Benchmark for BaTiO3 (Amm2)

Polarization. Experiment gives 36 μC/cm² (spontaneous polarisation, orthorhombic perovskite). Calculations give 43.6 μC/cm² with r2SCAN.

Highest zone-center phonon (calculated without LO-TO splitting). Experiment gives 532 cm⁻¹ (Raman scattering). Calculations give 556.9 cm⁻¹ with PET-OMat-S (machine-learned potential), 519.8 cm⁻¹ with PBEsol, 550.8 cm⁻¹ with PBE, 553 cm⁻¹ with SevenNet-l3i5 (machine-learned potential), 575.1 cm⁻¹ with revPBE, 538.5 cm⁻¹ with r²SCAN+D3(BJ)-ATM, 545 cm⁻¹ with r2SCAN and 557 cm⁻¹ with r²SCANh.

Bulk modulus. Measurements give 116 GPa (orthorhombic perovskite, 225 K, high-pressure neutron powder diffraction). Calculations give 111 GPa with r2SCAN.

Volume. Experiment gives 12.85 Å³/atom (diffraction) and 12.85 Å³/atom (diffraction). Calculations give 14.03 Å³/atom with RPBE, 12.4 Å³/atom with PET-OMAD-S+D3(BJ) (machine-learned potential), 12.93 Å³/atom with MS1, 13.02 Å³/atom with r2SCAN, 13.3 Å³/atom with rev-vdW-DF2, 12.78 Å³/atom with PBEsol, 12.94 Å³/atom with r²SCANh, 13.49 Å³/atom with PBE, 12.83 Å³/atom with r²SCAN+rVV10, 13.13 Å³/atom with SevenNet-0+D3(BJ) (machine-learned potential), 12.88 Å³/atom with AM05, 12.83 Å³/atom with PET-MAD-S 1.6+D3(BJ) (machine-learned potential), 12.38 Å³/atom with LDA and 12.94 Å³/atom with HSE06.